With r²SCAN+U, we obtain for MgNiTc2O6 (R3) a site magnetic moment (max.) of 1.64 μB, a magnetic polarization J of 0.00 T and an energy advantage of parallel spin alignment over the best alternative arrangement of -154.6 meV per magnetic atom.
Calculations on Fe2OCl4 (C2/m) with r²SCAN+U+rVV10 yield a site magnetic moment (max.) of 3.58 μB, a magnetic polarization J of 0.00 T and an energy advantage of parallel spin alignment over the best alternative arrangement of -194.5 meV per magnetic atom.
With r2SCAN meta-GGA, we obtain for Li3Ni4MnO8 (I4/mmm) a site magnetic moment (max.) of 2.51 μB, a magnetic polarization J of 0.00 T, an absolute value of the spin polarization at EF of 0.0 % and an energy advantage of parallel spin alignment over the best alternative arrangement of -61 meV per magnetic atom.
Calculations on MgFe3O2(PO4)2 (P21/m) with r²SCAN+U yield a site magnetic moment (max.) of 3.91 μB, a magnetic polarization J of 0.00 T and an energy advantage of parallel spin alignment over the best alternative arrangement of -80 meV per magnetic atom.
With r2SCAN meta-GGA, we obtain for Na2MnZrSe4 (I-4) a site magnetic moment (max.) of 4.29 μB, a magnetic polarization J of 0.00 T and an energy advantage of parallel spin alignment over the best alternative arrangement of -3.7 meV per magnetic atom.
Calculations on EuAu2InO4 (P2/m) with r2SCAN meta-GGA yield a site magnetic moment (max.) of 6.03 μB, a magnetic polarization J of 0.54 T, an absolute value of the spin polarization at EF of 92 % and an energy advantage of parallel spin alignment over the best alternative arrangement of 1 meV per magnetic atom.
With r²SCAN+rVV10, we obtain for RbReF5 (P4/mmm) a site magnetic moment (max.) of 1.41 μB, a magnetic polarization J of 0.00 T and an energy advantage of parallel spin alignment over the best alternative arrangement of -78 meV per magnetic atom.
With GGA-PBE, we obtain for SrMnSb2 (Pnma) a site magnetic moment (max.) of 3.72 μB, a magnetic polarization J of 0.00 T, an absolute value of the spin polarization at EF of 0.0 % and an energy advantage of parallel spin alignment over the best alternative arrangement of -333 meV per magnetic atom. When SrMnSb2 (Pnma) is measured, the ordered moment is 3.8 μB (orthorhombic Pnma, for Mn, neutron diffraction).
Calculations on Fe2O(PO4) (P-1) with r²SCAN+U (remark: the magnetic order is undecided) yield a site magnetic moment (max.) of 4.00 μB, a magnetic polarization J of 0.52 T and an energy advantage of parallel spin alignment over the best alternative arrangement of -0.1 meV per magnetic atom. Experiment gives Fe2O(PO4) (Pnma) an ordered moment of 4.22 μB (for Fe, the larger of two iron sites, at 12.1 K).
Calculations on Na6TiI8 (Fm-3m) with r2SCAN meta-GGA (remark: the magnetic order is undecided) yield a site magnetic moment (max.) of 1.71 μB, a magnetic polarization J of 0.04 T and an energy advantage of parallel spin alignment over the best alternative arrangement of 0.0 meV per magnetic atom.
Calculations on MnCo2Ga5 (P42/m) with r2SCAN meta-GGA yield a site magnetic moment (max.) of 3.78 μB, a magnetic polarization J of 0.00 T, an absolute value of the spin polarization at EF of 0.0 % and an energy advantage of parallel spin alignment over the best alternative arrangement of -49.2 meV per magnetic atom.
With GGA-PBE, we obtain for wurtz-kesterite Li2CoSnS4 a site magnetic moment (max.) of 2.16 μB, a magnetic polarization J of 0.00 T and an energy advantage of parallel spin alignment over the best alternative arrangement of -3 meV per magnetic atom.
Calculations on CrFeCoSi (F-43m) with r2SCAN meta-GGA yield a site magnetic moment (max.) of 1.75 μB, a magnetic polarization J of 0.81 T, an absolute value of the spin polarization at EF of 100 % and an energy advantage of parallel spin alignment over the best alternative arrangement of 40 meV per magnetic atom. When CrFeCoSi (alloy, Fm-3m) is measured, the saturation moment per atom is 0.705 μB (saturation magnetization).
Calculations on KRhSb (P4/nmm) with r2SCAN meta-GGA yield a site magnetic moment (max.) of 0.02 μB, a magnetic polarization J of 0.02 T, an absolute value of the spin polarization at EF of 25 % and an energy advantage of parallel spin alignment over the best alternative arrangement of 4 meV per magnetic atom.
Calculations on C40 VSi2 with r2SCAN meta-GGA (remark: the magnetic order is undecided) yield a site magnetic moment (max.) of 0.18 μB, a magnetic polarization J of 0.06 T, an absolute value of the spin polarization at EF of 16 % and an energy advantage of parallel spin alignment over the best alternative arrangement of 1 meV per magnetic atom.
With r²SCAN+U, we obtain for CoMnFe4O8 (C2/m) a site magnetic moment (max.) of 4.07 μB, a magnetic polarization J of 0.62 T and an energy advantage of parallel spin alignment over the best alternative arrangement of -247 meV per magnetic atom. In the lab, Co0.5Mn0.5Fe2O4 (Fd-3m) shows a saturation moment per atom of 0.53 μB (nanostructure, 4.2 K, VSM to 12 T).
With r²SCAN+U, we obtain for FeVO3F (Cc) a site magnetic moment (max.) of 3.88 μB, a magnetic polarization J of 0.00 T and an energy advantage of parallel spin alignment over the best alternative arrangement of -78 meV per magnetic atom.
Calculations on MnUTiO6 (P312) with r²SCAN+U yield a site magnetic moment (max.) of 4.04 μB, a magnetic polarization J of 0.54 T and an energy advantage of parallel spin alignment over the best alternative arrangement of 15 meV per magnetic atom.
With r2SCAN meta-GGA, we obtain for Rh2CoSn (I4/mmm) a site magnetic moment (max.) of 2.12 μB, a magnetic polarization J of 0.54 T, an absolute value of the spin polarization at EF of 23 % and an energy advantage of parallel spin alignment over the best alternative arrangement of 55 meV per magnetic atom. Experimentally, Rh2CoSn (I4/mmm) has a saturation moment per atom of 0.61 μB.
With r²SCAN+U, we obtain for Ti5O9 (P4/m) a site magnetic moment (max.) of 0.36 μB, a magnetic polarization J of 0.14 T and an energy advantage of parallel spin alignment over the best alternative arrangement of 6 meV per magnetic atom.
With r²SCAN+U, we obtain for Rb3Co4O8 (P-4) a site magnetic moment (max.) of 2.89 μB, a magnetic polarization J of 0.05 T and an energy advantage of parallel spin alignment over the best alternative arrangement of -378 meV per magnetic atom.
Calculations on TaMoOs4Ga2 (P4/mmm) with GGA-PBE yield a site magnetic moment (max.) of 0.47 μB, a magnetic polarization J of 0.00 T, an absolute value of the spin polarization at EF of 0.0 % and an energy advantage of parallel spin alignment over the best alternative arrangement of -6 meV per magnetic atom.
With r²SCAN+U, we obtain for Li2CrF4 (I-4) a site magnetic moment (max.) of 3.04 μB, a magnetic polarization J of 0.54 T and an energy advantage of parallel spin alignment over the best alternative arrangement of 3 meV per magnetic atom.
With r2SCAN meta-GGA, we obtain for Cu2O(SeO3) (C2/m) a site magnetic moment (max.) of 0.65 μB, a magnetic polarization J of 0.00 T and an energy advantage of parallel spin alignment over the best alternative arrangement of -23 meV per magnetic atom. In the lab, Cu2O(SeO3) (P213) shows an ordered moment of 0.61 μB (for Cu, total ordered moment per Cu, two-sublattice ferrimagnetic model, neutron powder diffraction). In the lab, Cu2O(SeO3) (P213) shows a saturation moment per atom of 0.1429 μB (single crystal, 2 K, SQUID magnetometry).
With r2SCAN meta-GGA, we obtain for LuRuO4 (P21212) a site magnetic moment (max.) of 1.41 μB, a magnetic polarization J of 0.00 T and an energy advantage of parallel spin alignment over the best alternative arrangement of -128 meV per magnetic atom.
Calculations on Ti3CrFe4 (Im-3m) with GGA-PBEsol yield a site magnetic moment (max.) of 1.37 μB, a magnetic polarization J of 0.23 T, an absolute value of the spin polarization at EF of 83 % and an energy advantage of parallel spin alignment over the best alternative arrangement of 39 meV per magnetic atom.
With r2SCAN meta-GGA, we obtain for Rb2BaOs2O7 (I4/mmm) a site magnetic moment (max.) of 1.00 μB, a magnetic polarization J of 0.00 T and an energy advantage of parallel spin alignment over the best alternative arrangement of -215 meV per magnetic atom.
Calculations on Ce3Ga2 (P42/mnm) with GGA-PBE yield a site magnetic moment (max.) of 0.76 μB, a magnetic polarization J of 0.22 T, an absolute value of the spin polarization at EF of 32 % and an energy advantage of parallel spin alignment over the best alternative arrangement of 9 meV per magnetic atom.
With r2SCAN meta-GGA, we obtain for MgNi8 (I4/mmm) a site magnetic moment (max.) of 0.68 μB, a magnetic polarization J of 0.55 T, an absolute value of the spin polarization at EF of 69 % and an energy advantage of parallel spin alignment over the best alternative arrangement of 48 meV per magnetic atom.
With r2SCAN meta-GGA, we obtain for NbFe (Pm-3m) a site magnetic moment (max.) of 1.85 μB, a magnetic polarization J of 0.44 T, an absolute value of the spin polarization at EF of 49 % and an energy advantage of parallel spin alignment over the best alternative arrangement of 3 meV per magnetic atom.
With r2SCAN meta-GGA, we obtain for K3PdO2 (C2/m) (remark: the magnetic order is undecided) a site magnetic moment (max.) of 0.47 μB, a magnetic polarization J of 0.00 T and an energy advantage of parallel spin alignment over the best alternative arrangement of -0.7 meV per magnetic atom.
Calculations on Y2Co3Al (R-3m) with r2SCAN meta-GGA yield a site magnetic moment (max.) of 1.77 μB, a magnetic polarization J of 0.46 T, an absolute value of the spin polarization at EF of 25 % and an energy advantage of parallel spin alignment over the best alternative arrangement of 5 meV per magnetic atom.